SevenNet-0+D3(BJ) (machine-learned potential) run on ordered Ga0.75Sc0.125In0.125N (#166) finished: bulk modulus B = 205 GPa
DFT-r2SCAN run on ordered In0.75Ga0.25Se0.75S0.25, two-dimensional crystal, +1.2% biaxial strain in its plane (remark: doubtful) finished: ionisation energy = 6.20 eV
TPSS run on Al2CuRu (#123) finished: electronic density of states near the Fermi level (within about 0.2 eV) = 0.293 states/eV per atom, mean Fermi velocity ⟨v_F⟩ = 6.708 10⁵ m/s
PBE+D3(BJ) run on ordered VS0.5Se1.5 (#156), -1% biaxial strain in the (0001) plane finished: net magnetic moment μ = 0.27 μB/atom
PBE+D3(BJ) run on cubic BP, -3% uniaxial strain along [110], other dimensions held finished: strain energy = 13.76 meV/atom, uniaxial stress (+ tensile, − compressive) = -12.92 GPa
DFT-PBEsol run on FeSe (#194), spins alternating (10-10) planes finished: mass density = 7.426 g/cm³, avg. NN distance r_NN = 2.475 Å [experiment: FeSe (hexagonal, P63/mmc): density = 6.7 g/cm³ (298 K)]
DFT (LDA) run on Hf3Nb3CrN7 (Cm), +1.5% biaxial strain in the (010) plane finished: electronic density of states near the Fermi level (within about 0.4 eV) = 0.358 states/eV per atom, strain energy = 7.391 meV/atom, avg. in-plane stress (+ = tension) = 7.455 GPa
DFT-PBEsol run on Cr2Mo2CN3 (#187), P-6m2 order with 15% unlike pairs finished: mass density = 8.058 g/cm³, avg. NN distance r_NN = 2.070 Å, unit-cell edge length a = 2.794 Å, c = 21.34 Å
DFT (LDA) run on CaGaGeH (P3m1) finished: volume = 16.4 Å3/atom [experiment: volume = 17.90 Å³/atom (diffraction)]
DFT-PBE run on LiRb5Se3 (#189), at 2 GPa finished: calculated smallest direct gap = 1.394 eV
SevenNet-0 (machine-learned potential) run on PdPtSi2 (#26), +3.6% biaxial strain in the (010) plane finished: volume = 15.7 Å3/atom
PBE+U run on SnAu2Gd2 (#127) finished: unit-cell edge length a = 8.046 Å, c = 3.799 Å